V3Au (Pm-3m): theory against experiment

Lattice constant a. Calculations give 3.85 Å with r2SCAN meta-GGA. Experiment gives 3.964 Å (diffraction).

Volume. Calculations give 13.92 Å³/atom with PET-OMAD-S (machine-learned potential), 13.64 Å³/atom with DFT-LDA, 14.09 Å³/atom with DFT (PBEsol) and 14.27 Å³/atom with r2SCAN meta-GGA. Experiment gives 15.57 Å³/atom (diffraction).